compound, symmetry, case, functional, remark, result, experimental value
Zr-Mo-In compound Zr₂MoIn, "P4/mmm, #123", -, PBEsol+DMFT, -, computed band gap 0.0 eV, -
Mg5S3SeTe, Imm2, +2.25% shear strain between [100] and [010], vdW-DF-cx, -, computed minimum direct band gap 1.948 eV, -
full-Heusler MnCo₂Sn, -, +1.5% uniaxial strain along [110], r2SCAN+rVV10, -, cell volume per atom 13 A^3/atom, unstrained MnCo2Sn (Fm-3m): volume 13.57 Å³/atom (diffraction)
Ca-Mg-Bi compound CaMg₂Bi₂, "P3̄m1, #164", at 2 GPa, WC, -, computed band gap 0.6 eV, -
scheelite-type CaWO₄, -, -, r2SCAN, -, "lowest zone-center optical phonon frequency (negative if imaginary) 84.74 cm-1; ε_∞ (isotropic average) 3.605; n_avg (long-wavelength limit, mean over directions) 1.899; birefringence (n_e − n_o) 0.012", "electronic permittivity 3.65 (scheelite, in the basal plane), refractive index 1.92 (scheelite, at 589 nm, mean index), size of the birefringence 0.017 (scheelite, at 589 nm)"
Sc₃GaAlN₅ (scandium gallium aluminum nitride), "R3m, #160", -, HSE06, -, computed band gap 3.5 eV, -
KGdTe₂ (potassium gadolinium telluride), "R3̄m, #166", "+1.6% uniaxial strain along [0001], other dimensions held", PBEsol, -, net magnetic moment μ 1.8 μB/atom, -
ZrNbW₂N₄ (zirconium niobium tungsten nitride), "Pmm2, #25", -, LDA, doubtful: it includes the strain energy of another functional's geometry, formation energy -1.2 eV per atom, -
ZnAsSe, P-3m1, -, PET-MAD-S 1.6 (machine-learned potential), -, formation energy -0.4 eV per atom, -
LiLa₂NbO₆ (lithium lanthanum niobium oxide), "R3, #146", -, PBEsol, -, cell volume per atom 12 A^3/atom, -
Pb₂Cd₂S₃Te, "Cm, #8", +0.8% uniaxial strain along [010], HSE06, -, computed minimum direct band gap 1.766 eV; strain energy E_s 0.391 meV atom⁻¹; uniaxial stress (tension positive) 0.591 GPa, -
Ru-Ag compound Ru₂Ag, "P6̄m2, #187", -, PET-OMat-S (machine-learned potential), -, formation energy 0.3 eV per atom, -